DFT-PBEsol run on Au3Zn2Al (Cmmm, no. 65), at 10 GPa (remark: without LO-TO splitting) finished: ω_max(Γ) = 289 cm-1
DFT-PBEsol run on Li2Ba2SbAs (P-6m2, no. 187) finished: C13 = 22.16 GPa, C33 = 50.81 GPa, C44 = 29.01 GPa, νH = 0.203, polycrystalline longitudinal elastic wave velocity vl = 3.876 km/s, isotropic aggregate VS = 2.366 km/s
r²SCAN+D3(BJ) run on Zn3STe2 (Cmc21, no. 36) (remark: doubtful: it includes the strain energy of another functional's geometry) finished: formation energy per atom = -0.67 eV atom⁻¹
PET-OMat-S (machine-learned potential) run on stannite-type Cu2HgSnS4, +2% uniaxial strain parallel to [110] finished: elastic strain energy = 1.655 meV atom⁻¹, axial stress under uniaxial loading (tensile positive) = 1.230 GPa
PBEsol+D3(BJ) run on Na2La2SeS3 (Cm, no. 8) finished: formation energy per atom = -2.02 eV atom⁻¹
hybrid DFT (HSE06) run on 2H-gallium monophosphide, +1.6% uniaxial strain parallel to [11-20] finished: calculated band gap = 1.99 eV [measured: GaP (P63mc): band gap 2.19 eV (nanostructure, film, 10 K, photoluminescence excitation)]
PBEsol+DMFT run on CuNi2Si (I4/mcm, no. 140), constrained to the PtNi2Si lattice finished: calculated band gap = 0.00 eV
PET-OMat-S (machine-learned potential) run on CdIrZn2 (I-4m2) finished: V/N = 15.7 Å³/atom
rev-vdW-DF2 run on Rb3NaI8 (Cm, no. 8) finished: calculated Eg^dir = 1.456 eV
PET-OMat-S (machine-learned potential) run on NiCu2Zn (Fm-3m) (remark: without LO-TO splitting) finished: ω_max(Γ) = 236 cm-1
DFT (LDA) run on HfNi2Si2 (I4/mmm) finished: formation energy per atom = -0.85 eV atom⁻¹
DFT-PBEsol run on RuZnGa2 (P4/mmm, no. 123) finished: mass per unit volume = 9.163 g cm⁻³, mean nearest-neighbor separation = 2.641 angstrom, unit cell dimension a = 4.025 angstrom, cell parameter along the c axis = 3.422 angstrom, average distance from the Zn site to its 8 nearest neighbors = 2.641 angstrom
DFT-PBEsol run on Na5Li3O4 (P-43m) finished: V/N = 12.1 Å³/atom
DD-r²SCANH run on Li2ScTlS2Se2 (P1), -2.25% uniaxial strain along [010], other dimensions held finished: calculated band gap = 2.99 eV
DFT-PBEsol run on BaGaSiF (P4/nmm, no. 129) finished: K0 = 51 GPa
DFT-PBEsol run on TiTaNb2 (Pmmm, no. 47) finished: formation energy per atom = 0.03 eV atom⁻¹
MACE-MPA-0+D3(BJ) (machine-learned potential) run on ZrSn2S5Se (P3m1, no. 156) finished: V/N = 22.4 Å³/atom
PET-OMat-S (machine-learned potential) run on Cu4SnPbTe6 (Cm, no. 8) finished: V/N = 29.9 Å³/atom
TPSS run on Zr4CN (Cmmm, no. 65), biaxial ε∥ = +1%, (010) plane finished: average DOS within approximately ±0.2 eV of the Fermi level = 0.616 states/eV per atom, elastic strain energy = 3.452 meV atom⁻¹, mean in-plane stress σ∥ (positive = tensile) = 3.447 GPa
PET-OMAD-S (machine-learned potential) run on SrGa2P2 (P63/mmc, no. 194) (remark: without LO-TO splitting) finished: ω_max(Γ) = 308 cm-1
hybrid DFT (HSE06) run on Cd3Hg2Se5 (R3m), on the lattice of Cd3Hg2S5 finished: calculated Eg^dir = 0.798 eV
PET-OMat-S (machine-learned potential) run on Co3Ag2Ru3 (P3m1) (remark: not the ground state) finished: K0 = 176 GPa
hybrid DFT (HSE06) run on titanium monoarsenide (TiAs) (P63/mmc, no. 194), +1.5% uniaxial strain parallel to [11-20] finished: V/N = 17.0 Å³/atom
HSE06+D3(BJ) run on H2AlCl5 (P1) finished: calculated band gap = 6.82 eV